DFT results

* Co3Hf (No. 166): DFT (LDA) (remark: doubtful: it includes the strain energy of another functional's geometry) E_f -0.24 eV per atom
* CdHgTe2 (No. 216): MACE-MPA-0 (machine-learned potential) E_f -0.34 eV per atom
* AgAu (No. 221): DFT-PBEsol (remark: doubtful: it includes the strain energy of another functional's geometry) E_f 0.02 eV per atom; vs lab value: Ag0.5Au0.5 (alloy, Fm-3m): formation enthalpy = -0.95 kcal/mol (solid solution)
* disodium oxide (Na2O) (No. 225): DFT-PBEsol (remark: doubtful: it includes the strain energy of another functional's geometry) E_f -1.21 eV per atom; vs lab value: formation enthalpy = -414.22 kJ/mol (298.15 K)
* O4TiV (No. 65): DFT-PBE E_f -2.66 eV per atom
* Ru2Si5 (No. 123): PBE+D2 (remark: doubtful: it includes the strain energy of another functional's geometry) E_f -0.23 eV per atom
* BiSbS3 (R3m): SevenNet-l3i5+D3(BJ) (machine-learned potential) E_f -0.41 eV per atom
* CdTe4Zn3 (No. 115): PET-MAD-S 1.6 (machine-learned potential) E_f -0.58 eV per atom
* zirconium dialuminide (ZrAl2) (No. 227): DFT (LDA) E_f -0.55 eV per atom; vs lab value: ZrAl2 (P63/mmc): formation enthalpy = -169 kJ/mol (give or take 0.023, at 298 K, by solution calorimetry)
* LuNbSe4 (P-6m2): DFT (LDA) E_f -0.93 eV per atom
* N2RuTa (No. 164): PET-OMat-S (machine-learned potential) E_f -0.31 eV per atom
* RbFeZr2O6 (Amm2): DFT-PBEsol (remark: not the ground state) E_f -2.41 eV per atom
* calcite-type scandium borate (No. 167): optB88-vdW (remark: doubtful: it includes the strain energy of another functional's geometry) E_f -3.33 eV per atom
* PbSrTi2O6 (P-6m2): DFT-r2SCAN E_f -2.76 eV per atom
* ScNbB2 (Pmc21): MS2 (remark: doubtful: it includes the strain energy of another functional's geometry) E_f -0.58 eV per atom
* La2Mn2O3Se2 (No. 139), ferromagnetic: DFT-PBE E_f -2.12 eV per atom
* Fe2NiO3 (No. 12): PBE+U E_f -1.39 eV per atom
* AsIn3P2 (No. 44): DFT-r2SCAN (remark: doubtful: it includes the strain energy of another functional's geometry) E_f -0.37 eV per atom
* Ba4Cl3Mg2P3 (No. 12): SevenNet-l3i5 (machine-learned potential) E_f -1.39 eV per atom
* Ba2SnPbO6 (P4/mmm): DFT-PBE E_f -1.91 eV per atom
* Ge3Pb2Sn7 (No. 156): DFT-PBE E_f 0.09 eV per atom
* In2PSiW2 (No. 38): PET-OMAD-S (machine-learned potential) (remark: doubtful: it includes the strain energy of another functional's geometry) E_f 0.01 eV per atom
* Sc2Hf3C4P (R3m): DFT-PBEsol E_f -0.90 eV per atom
* Co4GaGe3 (Pmc21): DFT-PBE E_f -0.20 eV per atom
* Cu2ScGaO4 (P-3m1): SevenNet-l3i5+D3(BJ) (machine-learned potential) E_f -1.84 eV per atom
* Ag2Co3Tm (No. 191): PET-OMat-S (machine-learned potential) E_f 0.08 eV per atom
* InB5N4P2 (Amm2): DFT (LDA) (remark: doubtful: it includes the strain energy of another functional's geometry) E_f -0.10 eV per atom
* Al2GaIn3Sb6 (No. 156): PBE+D3(BJ) (remark: doubtful: it includes the strain energy of another functional's geometry) E_f -0.04 eV per atom
* rock-salt InAs (Fm-3m): DFT-PBEsol E_f -0.06 eV per atom; vs lab value: InAs (zincblende, F-43m): formation enthalpy = -57.7 kJ/mol, or -0.299 eV/atom (300 K)
* LaLiP2Pb (No. 47): revTPSS (remark: doubtful: it includes the strain energy of another functional's geometry) E_f -0.76 eV per atom
* B4GaP5 (No. 8): LAK (remark: doubtful: it includes the strain energy of another functional's geometry) E_f -0.35 eV per atom
* Al4PAs3 (R3m): AM05 (remark: doubtful: it includes the strain energy of another functional's geometry) E_f -0.42 eV per atom